## hexagonal lanthanum oxysulphide, biaxial ε_∥ = -0.75%, (0001) plane
PBE results
remark: without LO-TO splitting
top zone-centre optical mode: 389 cm^-1

## cristobalite-type boron orthophosphate, uniaxial strain ε = -1% along [110]
HSE06 results
computed energy gap: 9.2 eV

## Ba3O9Ti2Zr (space group Amm2), uniaxial strain ε = -2% along [100]
PBE results
unit-cell parameter a: 4.019 Å
cell length b: 17.64 Å
lattice constant c: 5.915 Å
D_calc: 5.885 g/cc
mean NN distance: 2.114 Å
shortest Zr–neighbor distance in the first coordination shell: 2.027 Å

## GaO3Sc (space group Cm)
PBE results
mean atomic volume: 12 Å³ per atom

## InLa2O6Sc (space group P2_1/c)
PBE results
remark: doubtful
hole eff. mass (directional harmonic avg.): 1.579 m_0

## rock-salt OSm
PBEsol results
magnetization M: 2.9 μ_B/atom

## NbPtS4 (space group P-3m1)
r2SCAN+rVV10 results
remark: doubtful: it includes the strain energy of another functional's geometry
ΔE_f: -0.8 eV atom⁻¹

## BBiPd6Zn (space group P-6)
LAK results
mean density of states in a window of roughly ±0.2 eV centred on E_F: 0.419 states/eV per atom

## Ge2Si5Sn5 (space group Pmm2)
PBE results
mean atomic volume: 27 Å³ per atom

## Cl2Li5N (space group R-3m), uniaxial strain ε = -1.5% along [1-100]
r2SCAN results
elastic strain energy: 0.801 meV/atom
σ_uniaxial (tensile > 0): -1.290 GPa

## YCd2InO5 (space group P63/mmc)
PBEsol results
computed energy gap: 1.0 eV

## MoS4W, 2D sheet, +6% in-plane uniaxial strain perpendicular to the shortest lattice vector
Stillinger-Weber (force field) results
remark: without LO-TO splitting
top zone-centre optical mode: 496 cm^-1

## antifluorite diberyllium carbide
PBE results
mean atomic volume: 7 Å³ per atom
experimental value: volume = 6.77 Å³/atom (diffraction)

## C6Hf5Nb (space group C2/m)
MACE-MPA-0 (machine-learned potential) results
lowest zone-center optical phonon frequency (negative if imaginary): 117.7 cm^-1

## silver lanthanum double tungstate (space group C2/m)
PBEsol results
computed direct gap E_g,dir: 2.888 eV

## Sr2FeVO6 (space group P4/mmm), at 4 GPa
PBEsol results
mean density of states in a window of roughly ±0.2 eV centred on E_F: 0.263 states/eV per atom
spin polarization around the Fermi energy: -33.05 %
maximum spin magnetic moment on a single atom: 2.566 Bohr magnetons